Calculated properties

[DFT-PBEsol] B2 PdAl (space group Pm-3m, No. 221): cell volume per atom = 14.1 Å³ per atom
[PET-OMat-S (machine-learned potential)] In2PtBi2 (space group C2/c, No. 15), biaxially strained by +3.6% in the (001) plane: cell volume per atom = 27.5 Å³ per atom
[SevenNet-0 (machine-learned potential)] Hf3ZrSe8 (space group Amm2): cell volume per atom = 23.6 Å³ per atom
[PET-MAD-S 1.6+D3(BJ) (machine-learned potential)] KAgTe (space group P4/nmm), +0.5% uniaxial strain along [100]: cell volume per atom = 29.4 Å³ per atom
[PBE+D3] Sb2Te3 (space group R-3m), at 6 GPa: cell volume per atom = 29.5 Å³ per atom; vs experiment: Sb2Te3 (R-3m) at ambient pressure: volume 31.97 Å³/atom (302 K, diffraction)
[rigid-ion Morse (force field)] BaSrZr2O6 (space group P4/mmm, No. 123): cell volume per atom = 14.6 Å³ per atom
[GFN1-xTB (tight binding)] osbornite (titanium nitride), ε_[001] = +1.5%, uniaxial: cell volume per atom = 9.2 Å³ per atom; vs experiment: unstrained TiN (Fm-3m): volume 9.49 Å³/atom (diffraction)
[rev-vdW-DF2] MoCl6 (space group Im-3m): cell volume per atom = 34.0 Å³ per atom
[SevenNet-0+D3(BJ) (machine-learned potential)] CuI (space group R3m): cell volume per atom = 26.5 Å³ per atom; vs experiment: CuI (F-43m): volume 29.08 Å³/atom (diffraction)
[MACE-MPA-0 (machine-learned potential)] Cu2FeSnSe4 (space group I-42m): cell volume per atom = 23.6 Å³ per atom
[PET-OMat-S (machine-learned potential)] VNbN2 (space group P-6m2, No. 187), biaxially strained by +1% in the (11-20) plane: cell volume per atom = 9.9 Å³ per atom
[DFT-PBEsol] La2ZrTiO7 (space group Cmc21), +1% uniaxial strain along [100]: cell volume per atom = 13.6 Å³ per atom